Simulation summary

| Crystal | Symmetry | Case | Theory | Remark | Result | lab value |
|---|---|---|---|---|---|---|
| (101)-oriented Co2Fe6N surface | I4/mmm | 8.2 Å thick film | HSE | - | calculated band gap 0.00 eV | - |
| Al3Cu2Fe4Ga3 | I4/mmm | - | BEEF-vdW | doubtful: it includes the strain energy of another functional's geometry | energy of formation -0.15 eV/atom | - |
| Nb11Ta | - | (001) thin film, ≈15-Å-thick layer | GGA-PBEsol | - | density of states within about 0.2 eV of the Fermi level 1.123 states/eV per atom | - |
| (110)-oriented Al2Co2Cu surface | I4/mmm | 8.0 Å thick film | GGA-PBEsol | - | net moment 0.45 μB/atom | - |
| dinickel boride | Pnma | - | PET-OMat-S (machine-learned potential) | - | bulk modulus 252 GPa | Ni2B (I4/mcm): bulk modulus = 236.8 GPa (powder, high-pressure X-ray diffraction) |
| (001)-oriented AuBiTe surface | P2_13 | 13.8 Å thick film | HSE | doubtful: it includes the strain energy of another functional's geometry | surface energy 0.24 J/m2 | - |
| GeS4Sc5 | - | (110) thin film, ~12 Å slab cut parallel to the {210} planes of the cubic parent structure | GGA-PBEsol | - | density of states within about 0.2 eV of the Fermi level 0.477 states/eV per atom | - |
| As5Ga4In4Sb3 | Amm2 | Te on the Sb site (Te(Sb)) (site 2 of 2), 1-in-6 replacement | HSE | doubtful | substitution energy 0.23 eV | - |
| TlGeVCl6 | P312 | neutral Li interstitial, 27-atom cell, from the pure elements | GGA-PBEsol | - | defect formation energy -2.09 eV | - |
| (110)-oriented Pd3Se surface | Cmcm | 13.6 Å thick film | BLYP | - | calculated band gap 0.00 eV | - |
| dimagnesium tricarbide | C2/m | Ag on the Mg site (Ag(Mg)), 1-in-24 replacement | GGA-PBEsol | doubtful | net spin moment of the cell 0.321 μB; largest spin moment on one atom 0.035 μB | - |
| C3Nb2Y2 | C2/m | - | MACE-MPA-0 (machine-learned potential) | - | volume 15.8 Å³/atom | - |
| LaNiO3 | Imma | - | GGA-PBEsol | - | density of states within about 0.4 eV of the Fermi level 0.408 states/eV per atom; largest spin moment on one atom 0.000 μB | - |
| Ga4As3N | Pm-3m | - | GGA-PBEsol | - | calculated band gap 0.00 eV | - |
| Ag3Br6ClI2 | C2/m | - | r²SCAN | - | mean distance from I to its 2 nearest neighbours 2.728 Å; mean distance from Cl to its 2 nearest neighbours 2.486 Å | - |
| CGaV2 | P6_3/mmc | Fe on the Ga site (Fe(Ga)), 1-in-8 replacement | r²SCAN | - | lattice constant a 2.908 Å; lattice constant c 12.82 Å; mean distance from the doped site to its 12 nearest neighbours 2.800 Å; change in volume per atom -0.318 % | - |
| strontium dioxide | I4/mmm | - | r2SCAN+D3(BJ) | - | volume 13.7 Å³/atom | volume = 13.76 Å³/atom (diffraction) |
| LaScZn4 | F-43m | neutral Zn on the Sc site (Zn(Sc)), supercell size: 24 atoms | LDA | - | density of states within about 0.4 eV of the Fermi level 0.682 states/eV per atom | - |
| BBaPRu2 | I4mm | neutral O in an interstitial position (O(i)), pure-element reservoirs, 25-atom supercell | HSE | doubtful: it includes the strain energy of another functional's geometry | defect formation energy -3.54 eV | - |
| Ge2LaNi2Zr | P-3m1 | neutral Ni on the La site (Ni(La)), supercell size: 24 atoms | r²SCAN | - | mean outward shift of the defect site's first shell of neighbours -0.006 Å; largest shift of a host atom 0.105 Å | - |
| B2 nickel monoaluminide | Pm-3m | Cr on the Ni site (Cr(Ni)), 25% Cr doping | r²SCAN | doubtful: the average over energy may be far from the value at the Fermi level itself, and can even change the other way | density of states within about 0.4 eV of the Fermi level 0.588 states/eV per atom | - |
| NbRuZr3 | R3m | - | PET-OMAD-S (machine-learned potential) | - | energy of formation -0.24 eV/atom | - |
| CCo2NiSc | P4/mmm | neutral Ni-site vacancy (V(Ni)), pure-element reservoirs, 30-atom supercell | r2SCAN+rVV10 | - | defect formation energy 0.03 eV | - |
| Zn8Se3Te5 | Cm | - | BEEF-vdW | doubtful: it includes the strain energy of another functional's geometry | energy of formation -0.53 eV/atom | - |
| AlMoRu | I4mm | - | r²SCAN | - | density of states within about 0.4 eV of the Fermi level 0.478 states/eV per atom | - |
| (100)-oriented AgAs2PdSr surface | P4/nmm | 6.6 Å thick film | r²SCAN | - | work function 4.24 eV | - |
| Pt4CuSn | C2/m | (100) surface, 8.8 Å film | TASK | - | work function 4.82 eV | - |
| NiSi5Zr6 | P-1 | long dopant–dopant distance | HISS | - | density of states within about 0.4 eV of the Fermi level 0.391 states/eV per atom | - |
| GaIn3S8Sr2 | P222 | - | HSE | - | energy of formation -1.15 eV/atom | - |
| (10-10)-oriented AuInZr surface | P-62m | 12.4 Å thick film | HSE | - | density of states within about 0.2 eV of the Fermi level 0.575 states/eV per atom | - |
| RhSi3Y3 | P-1 | neutral Si-site vacancy (V(Si)) (next to 3 Rh, 1 Si and 5 Y), pure-element reservoirs, 28-atom supercell | r²SCAN | - | defect formation energy 2.59 eV | - |
| AgInTe4Zn2 | I-42m | Cd on the In site (Cd(In)), 1-in-4 replacement | r²SCAN | doubtful | net spin moment of the cell 0.492 μB; largest spin moment on one atom 0.049 μB | - |